First-principles data

Formula; Space group; System; measured; Method; Remark; Result
Cd4MgS2Te3; #160; Cd-site Zn (Zn(Cd)) (site 3 of 4), x_Zn = 25%; -; HSEsol; -; "calculated widest band gap in the vicinity of the Fermi level 0.703 eV; calculated HOMO-LUMO gap 0.703 eV"
SnSCNF; Pnma; -; -; rVV10; -; "calculated widest band gap in the vicinity of the Fermi level 2.691 eV; calculated HOMO-LUMO gap 2.691 eV"
Ba3In2P4 (barium indium phosphide); #15; -; -; DD-RSH-CAM; -; "calculated widest band gap in the vicinity of the Fermi level 1.895 eV; calculated HOMO-LUMO gap 1.895 eV"
MnGa2S3Te; P1; -; -; HISS; -; "calculated widest band gap in the vicinity of the Fermi level 2.999 eV; calculated HOMO-LUMO gap 2.999 eV; largest local spin magnetic moment μ_spin 4.507 μB"
Zn5Mg3S7Se; #156; neutral Mg-on-Zn antisite (Mg(Zn)) (site 1 of 5), 48-site supercell; -; B3LYP; -; "calculated widest band gap in the vicinity of the Fermi level 3.335 eV; calculated HOMO-LUMO gap 3.335 eV"
NbCsP2O8; #12; neutral interstitial P (P(i)), 36-site supercell; -; HSE06; -; "calculated widest band gap in the vicinity of the Fermi level 2.972 eV; calculated HOMO-LUMO gap 0.495 eV; total magnetic moment per cell 1 μB; largest local spin magnetic moment μ_spin 0.472 μB"
RbCl (rubidium chloride); #160; Cl-site S (S(Cl)) (site 2 of 2), on 1 of 14 sublattice sites; undoped RbCl (Fm-3m): band gap 8.3 eV; HSE06; -; "calculated widest band gap in the vicinity of the Fermi level 2.722 eV; calculated HOMO-LUMO gap 2.018 eV; total magnetic moment per cell 1 μB"
ordered Cd0.4Zn0.6Te; #8; neutral Te vacancy (V(Te)) (site 5 of 5), 30-site supercell; "Cd0.4Zn0.6Te (alloy, zinc blende, F-43m): optical gap 1.7 eV (film, direct; thermally evaporated, annealed at 400 C in Ar, UV-VIS-NIR spectroscopy)"; N12-SX; -; "calculated widest band gap in the vicinity of the Fermi level 1.886 eV; calculated HOMO-LUMO gap 1.886 eV"
WMo2Se6 (tungsten molybdenum selenide); -; neutral Se-on-Mo antisite (Se(Mo)) (site 1 of 2) in a sheet, 27-site supercell; -; AM05; -; "calculated widest band gap in the vicinity of the Fermi level 0.609 eV; calculated HOMO-LUMO gap 0.149 eV"
Ga6NP3As2; #6; Ga-site Zn (Zn(Ga)) (site 5 of 6), on 1 of 12 sublattice sites; -; HSE06; -; "calculated widest band gap in the vicinity of the Fermi level 0.555 eV; calculated HOMO-LUMO gap 0.000 eV"
CaMg2S3 (calcium magnesium sulfide); #71; neutral Ca vacancy (V(Ca)), 30-site supercell; -; PBEsol; -; "calculated widest band gap in the vicinity of the Fermi level 3.123 eV; calculated HOMO-LUMO gap 0.000 eV"
magnesium metasilicate post-perovskite; -; -; MgSiO3 (enstatite, Pbca): band gap 8.8 eV (300 K, normal-incidence specular reflectance); HSEsol; -; "calculated widest band gap in the vicinity of the Fermi level 7.296 eV; calculated HOMO-LUMO gap 7.296 eV"
TeO3 (tellurium trioxide); #167; Te-site Rh (Rh(Te)), on 1 of 8 sublattice sites; undoped TeO3 (VF3-type rhombohedral (phase I, beta-TeO3), R-3c): band gap 3.25 eV (powder); HSE06; -; "calculated widest band gap in the vicinity of the Fermi level 1.522 eV; calculated HOMO-LUMO gap 1.522 eV; total magnetic moment per cell 3 μB; largest local spin magnetic moment μ_spin 1.278 μB"
Cs3K2AuAs2 (cesium potassium gold arsenide); #166; neutral Au-on-As antisite (Au(As)), 32-site supercell; -; rev-vdW-DF2; -; "calculated widest band gap in the vicinity of the Fermi level 0.447 eV; calculated HOMO-LUMO gap 0.140 eV"
Ga5AlP5Sb; Pmm2; N substituting for P (site 2 of 5), 1 in 20; -; r²SCAN; -; "calculated widest band gap in the vicinity of the Fermi level 0.607 eV; calculated HOMO-LUMO gap 0.607 eV"
YScAl2N4; R3m; Pb substituting for Y, 1 in 4; -; PBEsol; doubtful: the moment doesn't fit the electron count, so bands are partly filled on this k-mesh; "calculated widest band gap in the vicinity of the Fermi level 0.281 eV; calculated HOMO-LUMO gap 0.000 eV"
Na2TeO3 (sodium tellurite); #14; -; -; B3LYP; -; "calculated widest band gap in the vicinity of the Fermi level 4.999 eV; calculated HOMO-LUMO gap 4.999 eV"
ordered Ga0.6Al0.4N; #44; Ga-site Pb (Pb(Ga)) (site 1 of 2), on 1 of 15 sublattice sites; Ga0.6Al0.4N (alloy, wurtzite, P63mc): band gap 4.22 eV (film, 295 K, optical transmission); HSE06; -; "calculated widest band gap in the vicinity of the Fermi level 2.132 eV; calculated HOMO-LUMO gap 0.696 eV; total magnetic moment per cell 1 μB; largest local spin magnetic moment μ_spin 0.193 μB"
In4Al3N7 (indium aluminum nitride); #119; In-site Ti (Ti(In)) (site 1 of 2), x_Ti = 25%; -; HSE06; -; "calculated widest band gap in the vicinity of the Fermi level 2.132 eV; calculated HOMO-LUMO gap 0.000 eV"
double perovskite Sr2AlTaO6; Fm-3m; -; -; HSE06; -; "calculated widest band gap in the vicinity of the Fermi level 5.230 eV; calculated HOMO-LUMO gap 5.230 eV"
MgBi2O6 (magnesium bismuth oxide); #136; Mg-site Cr (Cr(Mg)), on 1 of 4 sublattice sites; undoped MgBi2O6 (P42/mnm): optical gap 1.8 eV (diffuse reflectance); HSE06; doubtful: the moment doesn't fit the electron count, so bands are partly filled on this k-mesh; "calculated widest band gap in the vicinity of the Fermi level 0.451 eV; calculated HOMO-LUMO gap 0.000 eV; total magnetic moment per cell 2.75 μB; largest local spin magnetic moment μ_spin 2.838 μB"
Cd3Pb3S5Se; #1; neutral S vacancy (V(S)) (site 1 of 5), 24-site supercell; -; HSE06; -; "calculated widest band gap in the vicinity of the Fermi level 0.771 eV; calculated HOMO-LUMO gap 0.606 eV"
Mo2WSe4Te2; -; Se-site S (S(Se)) (site 2 of 4) in a sheet, on 1 of 12 sublattice sites; -; HSE12; -; "calculated widest band gap in the vicinity of the Fermi level 2.123 eV; calculated HOMO-LUMO gap 2.123 eV"
AgFeZr2F11 (silver iron zirconium fluoride); #12; -; -; HSE06; doubtful; calculated widest band gap in the vicinity of the Fermi level 3.942 eV